germanium selenide (GeSe), 2D form, both in-plane lattice constants changed by -1% | DFT (PBEsol) | lowest optical phonon at the zone centre (negative if imaginary) 70.71 cm⁻¹
LuTaO4 (P-4m2) | DFT (PBE) | lowest optical phonon at the zone centre (negative if imaginary) -159.1 cm⁻¹ | mean electronic relative permittivity 5.720 [lab value: LuTaO4 (M'-type fergusonite, P2/a, P2/c): electronic permittivity 4.18 (ceramic, 300 K, infrared reflectivity fit)]
LiAuSe (P63/mmc) | BLYP | lowest optical phonon at the zone centre (negative if imaginary) -127.4 cm⁻¹
ordered Cd0.5Hg0.5Se (P-4m2), (001) biaxial strain, ε = -0.5% | SevenNet-l3i5+D3(BJ) (machine-learned potential) | lowest optical phonon at the zone centre (negative if imaginary) 22.64 cm⁻¹
Cs5RbI6 (P-3m1) | DFT (PBEsol) | lowest optical phonon at the zone centre (negative if imaginary) 17.98 cm⁻¹ | mean electronic relative permittivity 2.877
ZrTa2TiSi4 (Pmm2) | PET-OMAD-S (machine-learned potential) (remark: doubtful: it relaxed to a cell whose proportions differ from the given one's by over 8%) | lowest optical phonon at the zone centre (negative if imaginary) 61.68 cm⁻¹
Ti3GaO6 (R3) | SevenNet-l3i5 (machine-learned potential) | lowest optical phonon at the zone centre (negative if imaginary) 127.6 cm⁻¹
Al2AsSb (P-4m2) | DFT (PBE) | lowest optical phonon at the zone centre (negative if imaginary) 79.22 cm⁻¹
ordered In0.5Al0.5As0.5Sb0.5 (Pmm2), +1.2% [001] uniaxial strain | MACE-MPA-0+D3(BJ) (machine-learned potential) | lowest optical phonon at the zone centre (negative if imaginary) 53.56 cm⁻¹
HfZr2NbO8 (I-42m) | PET-OMat-S (machine-learned potential) | lowest optical phonon at the zone centre (negative if imaginary) 39.74 cm⁻¹
AuAgZn2 (Fm-3m) | DFT (PBEsol) | lowest optical phonon at the zone centre (negative if imaginary) 99.73 cm⁻¹
IrNi3Si8 (P4/mmm) | SevenNet-l3i5 (machine-learned potential) (remark: doubtful: it relaxed to a cell whose proportions differ from the given one's by over 8%) | lowest optical phonon at the zone centre (negative if imaginary) 62.07 cm⁻¹
HfMoN2 (P-6m2) | r2SCAN meta-GGA | lowest optical phonon at the zone centre (negative if imaginary) 85.19 cm⁻¹
TiVC2 (P4/mmm) | DFT (PBE) | lowest optical phonon at the zone centre (negative if imaginary) 279.1 cm⁻¹
ordered Cd0.5Hg0.5S (P-4m2), (001) biaxial strain, ε = -1.5% | DFT (PBEsol) | lowest optical phonon at the zone centre (negative if imaginary) 31.39 cm⁻¹
CoCl2, sheet, +1.2% biaxial strain in its plane | r2SCAN meta-GGA | lowest optical phonon at the zone centre (negative if imaginary) 157.3 cm⁻¹